With r2SCAN shifted to the HSE06 gap, we obtain for Ge₅Si₁₁ (space group #8) a zero-frequency electronic refractive index of 3.44, an ε∞ of 11.9, a real refractive index (589 nm) of 3.98, a long-wavelength Δn of 0.013, an optical birefringence at 589 nm of 0.031 and a direct absorption edge (α = 1 μm⁻¹) of 2.41 eV.
With r²SCAN, we obtain for RbAu2F8 (space group P-1) a nearest-neighbour bond length d(Au–F) of 1.90 Å and a nearest-neighbour bond length d(Rb–F) of 2.88 Å.
Calculations on BiSiTe3 (space group P-31m) with HSE yield a theoretical VBM–CBM gap of 1.2 eV. In the lab, BiSiTe3 (R-3) shows a band gap of 0.25 eV (infrared absorption edge).
Calculations on Hf5Ga3 (space group P63/mcm) with r²SCAN yield an interband imaginary permittivity ε″ at 3 eV of 9.9 and an interband imaginary permittivity ε″ at 5 eV of 7.1.
Calculations on NaNb₃O₈ (sodium triniobate) (space group #59) with r²SCAN yield an a-axis electron effective mass of 0.60 m0 and a me* along b of 0.96 m0.
With r2SCAN+U, we obtain for ScCuCsF₆ (space group #74) a fluorine 2p occupation number per atom of 5.7 and a F 2p-band center vs. VBM (occupied states) of -3.04 eV.
With r2SCAN+rVV10, we obtain for PtSc6I10 (space group P-1) a heat of formation of -1.3 eV atom⁻¹.
With r2SCAN+U, we obtain for CuTi3Sn2(PO4)6 (space group P1) a theoretical VBM–CBM gap of 2.2 eV.
With r²SCAN, we obtain for Al₇Au₃Dy (space group #167) a volume-normalized absorption cross section of a small nanosphere in water (400–700 nm) of 9.8 μm²/μm³ and a volume-normalized absorption cross section of a small nanosphere in water (700–1350 nm) of 3.4 μm²/μm³.
With r²SCAN, we obtain for InAu₂Ba (space group #194) a ρ × λ (worst axis) of 41.8 ×10⁻¹⁶ Ω m².
With r²SCAN, we obtain for Hf2NbPd (space group P4/mmm) an interband imaginary permittivity ε″ at 0.5 eV of 62, an interband imaginary permittivity ε″ at 0.75 eV of 60, an interband imaginary permittivity ε″ at 1 eV of 42, an interband imaginary permittivity ε″ at 1.25 eV of 36, an interband imaginary permittivity ε″ at 1.5 eV of 24 and an interband imaginary permittivity ε″ at 2 eV of 22.
With r²SCAN, we obtain for Li₂Ag₄P₆O₁₈·2H₂O (space group #2) a hole effective mass at 16° from the c axis of 6.5 m0 and a mh* (21° from b*) of 16 m0.
Calculations on tin-119 Mössbauer spectra of SnVNb₆ (space group #200) with r²SCAN yield a Sn isomer shift δ (vs. CaSnO₃ or SnO₂) of 1.46 mm/s and a ΔEQ(Sn) of 0.00 mm/s.
Calculations on C7H10S2 (space group Fdd2) with r2SCAN+rVV10 yield a density of states effective mass for electrons of 5.2 m0, a Nc at 300 K of 3e+20 cm^-3, a ΔE to next CB of 0.00 eV, an effective hole mass of 5.0 m0, an effective hole mass for density of states calculations of 4.1 m0 and an effective valence band density of states (300 K) of 2.1e+20 cm^-3.
Calculations on YScMn2Si2C (space group Cm) with r²SCAN yield an average partial charge on yttrium by Bader partitioning of 1.71 e, an average partial charge on scandium by Bader partitioning of 1.64 e, an average partial charge on manganese by Bader partitioning of 0.32 e, an average partial charge on silicon by Bader partitioning of -1.11 e and an average partial charge on carbon by Bader partitioning of -1.75 e.
With r2SCAN+SOC, we obtain for Ti3Sb2(PO4)6 (space group R3) a magnitude of the valence-band spin splitting of 0.00 meV and a conduction-band spin splitting Δc of 9 meV.